Computed values

compound & symmetry & case & theory & result & experiment \\
\hline
alpha-MnMoO$_{4}$ & C2/m & - & optB88-vdW & lattice constant a 10.472 Å; b 9.471 Å; cell parameter along the c axis 7.148 Å; lattice angle β 106.98 deg & a = 10.469, b = 9.516, c = 7.143 Å (single crystal, single-crystal X-ray diffraction, on the paper's own axes) \\
CuAl2O4 & Fd-3m & - & RPBE & E$_{form}$ -2.06 eV atom⁻¹ & formation enthalpy = -1823 kJ/mol (298 K) \\
B20 FeGe & - & - & BLYP & average volume per atom 13.6 Å^3/atom & volume = 12.89 Å³/atom (diffraction) \\
Pb$_{2}$Nb$_{2}$O$_{3}$(SeO$_{3}$)$_{4}$ & C2/c & - & revTPSS & lattice constant a 26.798 Å; b 7.121 Å; cell parameter along the c axis 7.726 Å; lattice angle β 94.24 deg & - \\
Heusler Rh$_{2}$MnGe & - & - & r2SCANh & E$_{form}$ -0.71 eV atom⁻¹ & - \\
Na$_{2}$Zn$_{3}$(SeO$_{3}$)$_{4}$ & C2/c & - & HSE06 & E$_{form}$ -1.23 eV atom⁻¹ & - \\
AlB2-type YB$_{2}$ & - & - & PBE+D3 & lattice constant a 3.265 Å; cell parameter along the c axis 3.832 Å & a = 3.304, c = 3.843 Å (polycrystal, X-ray diffraction) \\
1T-TiTe$_{2}$ & P-3m1 & - & optB86b-vdW & net magnetic moment μ 0.00 μB/atom & - \\
tetragonal LaC$_{2}$ & I4/mmm & - & optB88-vdW & E$_{form}$ -0.30 eV atom⁻¹ & formation enthalpy = -17 kcal/mol, or -0.246 eV/atom (298 K) \\
cubic KTaO$_{3}$ & - & - & vdW-DF3-opt2 & lattice constant a 4.000 Å & a = 3.989 Å (single crystal) \\
La$_{5}$Ge$_{3}$ & P6$_{3}$/mcm & - & PBEsol & average volume per atom 29.1 Å^3/atom & - \\
Sn$_{4}$As$_{3}$ & R-3m & - & B3LYP & lattice constant a 4.186 Å; cell parameter along the c axis 38.751 Å & a = 4.087, c = 36.045 Å (X-ray diffraction) \\
LaTi$_{2}$Al$_{20}$ & Fd-3m & - & HSE06 & Debye temperature θ$_{D}$ 583 K & - \\
Ta$_{2}$NiS$_{5}$ & Cmcm & at the HSE06 geometry & r2SCAN with spin-orbit coupling & calculated E$_{g}$ 0.08 eV & band gap = 0.3 eV (single crystal, 15 K, electronic Raman scattering) \\
Heusler Ru$_{2}$MnGa & Fm-3m & - & vdW-DF2 & site-resolved spin magnetic moment of Mn 2.61 μ_B & - \\
KInS2 & C2/c & - & BLYP & calculated minimum direct energy gap 1.79 eV & - \\